HSE06+D3 run on Cs1 O3 Rb1 Sn2 (space group R-3m) finished: ΔEf = -1.50 eV per atom
r²SCAN run on Mn6 O19 Ra7 (space group C2/m) finished: ΔEf = -2.56 eV per atom
r2SCAN+rVV10 run on Ru1 Se1 Te1 (space group P2_13) finished: ΔEf = -0.46 eV per atom
r²SCAN run on Pd9 Sn2 Ta1 (space group P4/mmm) finished: ΔEf = -0.50 eV per atom
r2SCANh run on HfTi7(CO3)16 (space group P-1) finished: ΔEf = -2.01 eV per atom
r2SCAN+U+rVV10 run on MnTiO3 (space group R3c) finished: ΔEf = -2.81 eV per atom; vs expt.: MnTiO3 (R-3): formation enthalpy -2.817 eV/atom (298 K, Kubaschewski's thermochemical tables)
r2SCAN+rVV10 run on Y3AlO6 (space group R-3) finished: ΔEf = -3.75 eV per atom
r²SCAN run on KU3O9 (space group P6/mmm) finished: ΔEf = -3.22 eV per atom